Computed values

Compound & Space group & System & Functional & Remark & Calculated band gap [eV] & experimental value \\
\hline
SiSn2GeO8 & Cmm2 & - & GGA-PBE & - & 1.1 & - \\
AlGa2Sb3 & Imm2 & at 8 GPa & HSE06@PBE & - & 1.3 & - \\
cubic zirconia & - & - & HSE06@PBE & - & 5.4 & band gap = 5.8 eV (cubic fluorite, indirect) \\
ferberite (iron tungstate) & - & -2% [001] uniaxial strain & GGA-PBEsol & - & 0.0 & - \\
zirconium titanate (ZrTiO4) & P2/c & - & GGA-PBE & - & 2.8 & ZrTiO4 (alloy, Pbcn): band gap = 3.65 eV (diffuse reflectance at room temperature) \\
Sc2InGaO6 & R3 & -3.6% biaxial strain parallel to (0001) & GGA-PBEsol & - & 3.4 & - \\
Ge4S2SeTe & Pm & +2% biaxial (001) strain at constant perpendicular cell length & rSCAN & - & 0.9 & - \\
NiZn & P-6m2 & - & GGA-PBE & - & 0.0 & - \\
Li2FeCoP2 & P-4m2 & -0.5% biaxial strain in the (001) plane & r2SCAN+rVV10 & - & 0.0 & - \\
Mn3SnC & Pm-3m & -2.4% biaxial strain parallel to (111) & GGA-PBEsol & - & 0.0 & unstrained Mn3SnC (Pm-3m): band gap = 0 eV (a metal, no gap) \\
wurtzite BeO & P63mc & +1% uniaxial strain along [11-20] & GGA-PBE & - & 7.4 & unstrained BeO (P63mc): band gap = 10.6 eV \\
ScAlN2 & P4/mmm & - & B3LYP & - & 2.3 & - \\
YIn2AlN4 & I-4m2 & - & GGA-PBE & - & 0.0 & - \\
BaS & P63/mmc & started as NiAs type & GW (G₀W₀@PBE) & - & 3.7 & BaS (Fm-3m): band gap = 4.0 eV \\
Sn2SSe3 & P-3m1 & - & r²SCAN & - & 0.0 & - \\
stishovite (SiO2) & P42/mnm & - & AM05 & - & 5.1 & optical gap = 8.75 eV (single crystal, 290 K, optical absorption threshold) \\
Mg3ZnO4 & C2/m & - & PBE0@PBE & - & 5.9 & - \\
LiFeHf2O6 & Amm2 & - & GGA-PBEsol & not the ground state & 0.3 & - \\
Se & P3121 & +1% uniaxial strain along [0001] & LDA & doubtful: the gap is so narrow that the bands may be crossed or inverted & 0.1 & unstrained Se (P3121): band gap = 1.8 eV (0 K) \\
monoclinic Nb6C5 & - & +2.4% [100] uniaxial strain & GGA-PBE & - & 0.0 & unstrained Nb6C5 (phase not stated): band gap = 0 eV (a metal, no gap) \\
epsilon-GaTe & P-6m2 & - & PBE+D3(BJ) & - & 0.2 & GaTe (monoclinic, C2/m): band gap = 1.7 eV \\
Ca2AlSb & Amm2 & - & LDA & - & 0.0 & - \\
HgZnSTe & P3m1 & - & GGA-PBEsol & - & 0.0 & - \\
fluorite-type cobalt disilicide & Fm-3m & -1% biaxial strain parallel to (111) & LDA & - & 0.0 & - \\
gallium selenide (GaSe) & - & 2D sheet & HSE03 & - & 2.5 & - \\
AuCu2I3 & P3m1 & +2.4% uniaxial strain along [11-20], other dimensions held & PBE+D3(BJ) & - & 0.5 & - \\
tetragonal rutile tin dioxide & - & pressure: 5 GPa & r²SCAN & - & 2.0 & SnO2 (rutile, P42/mnm) at ambient pressure: band gap = 3.59 eV \\
fluorite-type magnesium fluoride & - & - & GW (G₀W₀@PBE) & - & 10.1 & MgF2 (P42/mnm): band gap = 12.0 eV \\
MgPb2S2Se & Imm2 & - & GGA-PBEsol & - & 0.6 & - \\
Bi2Te3 & R-3m & - & r²SCAN & - & 0.5 & band gap = 0.14 eV (rhombohedral) \\
InS & - & sheet & HSE06@PBE & - & 2.8 & - \\
WMoS2Se2 & P3m1 & - & LDA & - & 0.5 & WMoS2Se2 (alloy, P63/mmc): optical gap = 1.74 eV (nanostructure, UV-Vis absorbance) \\